Computed values

VCl₃ (space group P3̄1m), neutral point defect Va_Cl, 24-atom cell / B3LYP (remark: doubtful) / calculated largest spacing between adjacent energy levels near the Fermi level 0.880 eV; vs experiment: VCl3 (R-3): band gap 2.08 eV (film, 1 layer, 4.3 K, scanning tunnelling spectroscopy)
IrGaGe₂(110) surface (space group Cmcm), 7.1 Å film / DFT (r2SCAN) / specific surface energy 1.25 J m-2
LaTaN₂O (space group Pbcm) / hybrid DFT (HSE06) / formation energy from the elements -2.09 eV/atom
Cd₂HgZnTe₄ (space group R3m), point defect Li_Hg, 1 in 4 / r2SCAN+D3(BJ) / substitution energy -0.94 eV
MgV₂Ir₃ (space group P4/mmm) / hybrid DFT (HSE06) (remark: doubtful: it includes the strain energy of another functional's geometry) / formation energy from the elements -0.56 eV/atom
MnS₆F₂ (space group C2/m) / SOGGA (remark: not the ground state; doubtful) / directionally averaged hole effective mass (harmonic mean) 2.736 m_e
ZrCoGe (space group Pnma), (010) surface, 7.8 Å film / DFT (PBEsol) / specific surface energy 2.38 J m-2
BaVAsO₆(112̄0) surface (space group P312), 5.0 Å film / HLE16 / ionization potential 9.40 eV
Ti₂NbAl₅(100) surface (space group I4/mmm), 5.9 Å film / PET-OMat-S (machine-learned potential) / specific surface energy 1.62 J m-2
IrGeP (space group Pmn21), (110) surface, 10.1 Å film / optB86b-vdW (remark: doubtful: it includes the strain energy of another functional's geometry) / specific surface energy 1.54 J m-2
Rb₂VCl₄Br₂(101) surface (space group I4/mmm), 11.5 Å film / DFT (r2SCAN) / ionization potential 6.10 eV
Mg2RuSn (space group P63/mmc), (0001) surface, 8.6 Å film / hybrid DFT (HSE06) / calculated bandgap 0.00 eV